NiAs-type FeTe was studied in SCAN, where its density of states within about 0.2 eV of the Fermi level equals 0.806 states/eV per atom, its mean Fermi velocity equals 3.343 10⁵ m/s, its spin polarisation near the Fermi level equals -32.72 % and its largest spin moment on one atom equals 2.148 μB. Experimentally, FeTe (P4/nmm) has an ordered moment of 2 μB (for Fe, approximate value, slight excess Fe, neutron diffraction).
Within PBE, ordered Ag3P0.5As0.5 in P4/mmm is found to have a density of states within about 0.2 eV of the Fermi level of 0.343 states/eV per atom.
Within PBEsol, VWTiC2 in R3m (under biaxial strain of +3.6% in the (0001) plane) is found to have a density of states within about 0.2 eV of the Fermi level of 0.406 states/eV per atom, an energy relative to the unstrained cell of 39.27 meV/atom and a mean in-plane stress, positive in tension of 15.53 GPa.
Hf2TiC2N in P3m1 was studied in r2SCAN, where its density of states within about 0.2 eV of the Fermi level equals 0.198 states/eV per atom.
Within LDA, Mn2CsP2 in I4/mmm (under biaxial strain of +0.8% in the (001) plane) is found to have a density of states within about 0.2 eV of the Fermi level of 0.637 states/eV per atom, a spin polarisation near the Fermi level of -68.14 %, a largest spin moment on one atom of 1.941 μB, an energy relative to the unstrained cell of 1.226 meV/atom and a mean in-plane stress, positive in tension of 1.024 GPa. Measurements on unstrained Mn2CsP2 (I4/mmm) find an ordered moment of 2.94 μB (for Mn, 3.5 K, neutron powder diffraction).
Within optB88-vdW, Bi2In2Ni3 in C2/m (under biaxial strain of +3% in the (100) plane) is found to have a density of states within about 0.2 eV of the Fermi level of 0.625 states/eV per atom.
CuInO2 in P3m1 (+3% uniaxial strain along [0001]) was studied in PBE+D3(BJ), where its density of states within about 0.2 eV of the Fermi level equals 0.456 states/eV per atom, its mean Fermi velocity equals 1.805 10⁵ m/s, its energy relative to the unstrained cell equals 2.819 meV/atom and its uniaxial stress, positive in tension equals 2.091 GPa.
AlNb3N4 in Pm-3m was studied in PBE, where its density of states within about 0.2 eV of the Fermi level equals 0.537 states/eV per atom, its shear modulus (Hill average) equals 73.46 GPa, its Young's modulus (Hill average) equals 202.4 GPa, its elastic constant C11 equals 563.7 GPa, its elastic constant C12 equals 132.4 GPa and its elastic constant C44 equals 28.45 GPa.
A sheet of VSTe was studied in PBE (remark: doubtful), where its density of states within about 0.2 eV of the Fermi level equals 0.620 states/eV per atom and its spin polarisation near the Fermi level equals 72.40 %.
Within MS2, NbN in Fm-3m (remark: doubtful) is found to have a density of states within about 0.2 eV of the Fermi level of 0.420 states/eV per atom.
Within PBEsol, AlRu2Nb in Fm-3m is found to have a density of states within about 0.2 eV of the Fermi level of 0.080 states/eV per atom, a Drude plasma energy (mean over directions) of 1.595 eV and a resistivity times mean free path, ρλ (mean over directions) of 82.27 10⁻¹⁶ Ω m².
Within vdW-DF-cx, MoP in P-6m2 (under biaxial strain of -2% in the (10-10) plane) is found to have a density of states within about 0.2 eV of the Fermi level of 0.393 states/eV per atom, a mean Fermi velocity of 6.193 10⁵ m/s, an energy relative to the unstrained cell of 17.82 meV/atom and a mean in-plane stress, positive in tension of -9.954 GPa.
Within r2SCAN, ordered W0.4Mo0.6 in C2/m (uniaxial strain ∥ [100]: -1.5%) is found to have a density of states within about 0.2 eV of the Fermi level of 0.498 states/eV per atom, an energy relative to the unstrained cell of 4.396 meV/atom and a uniaxial stress, positive in tension of -5.996 GPa.
Within PBE, Zn2AgCo in P4/mmm (+1% biaxial strain in (001), no Poisson relaxation) (remark: doubtful) is found to have a density of states within about 0.2 eV of the Fermi level of 0.513 states/eV per atom.
Within PBE+D3, InB2Sb3 in Imm2 (remark: doubtful) is found to have a density of states within about 0.2 eV of the Fermi level of 0.083 states/eV per atom.
GaSe in P6_3/mmc (under biaxial strain of +1% in the (11-20) plane) was studied in WC+SOC, where its density of states within about 0.2 eV of the Fermi level equals 0.307 states/eV per atom.
PdCo3Fe4 in Im-3m (under +1.2% shear between [001] and [110]) was studied in LDA, where its density of states within about 0.2 eV of the Fermi level equals 1.110 states/eV per atom, its spin polarisation near the Fermi level equals -72.62 %, its largest spin moment on one atom equals 2.692 μB, its energy relative to the unstrained cell equals 0.693 meV/atom and its shear stress equals 1.690 GPa.
Within PBEsol, Nb4TaN5 in C2/m is found to have a density of states within about 0.2 eV of the Fermi level of 0.392 states/eV per atom.
Within vdW-DF-cx, ordered Ta0.5Nb0.5N in P-6m2 (under +3.6% shear between [1-100] and [0001]) is found to have a density of states within about 0.2 eV of the Fermi level of 0.197 states/eV per atom, a mean Fermi velocity of 4.380 10⁵ m/s, an energy relative to the unstrained cell of 9.274 meV/atom and a shear stress of 7.840 GPa.
Within r2SCAN, ordered Ta0.5Nb0.5Te2 in P-6m2 (under biaxial strain of +2% in the (0001) plane) is found to have a density of states within about 0.2 eV of the Fermi level of 0.947 states/eV per atom.
GaAu2Sb in Pmn2_1 (lattice parameters set to Pt2GaSb values) was studied in MS2, where its density of states within about 0.2 eV of the Fermi level equals 0.373 states/eV per atom.
Within WC, SnInPd2 in P4/mmm (remark: doubtful) is found to have a density of states within about 0.2 eV of the Fermi level of 0.323 states/eV per atom.
Within PBEsol, Al2La in Fd-3m (lattice parameters set to CaAl2 values) is found to have a density of states within about 0.2 eV of the Fermi level of 0.621 states/eV per atom, a shear modulus (Hill average) of 51.80 GPa, a Young's modulus (Hill average) of 128.8 GPa, an elastic constant C11 of 163.4 GPa, an elastic constant C12 of 43.94 GPa and an elastic constant C44 of 47.10 GPa. Experimentally, unstrained Al2La (Fd-3m) has a C11 of 144 GPa.
Within PBEsol, GaFe3B in Pm-3m (remark: doubtful) is found to have a density of states within about 0.2 eV of the Fermi level of 0.779 states/eV per atom.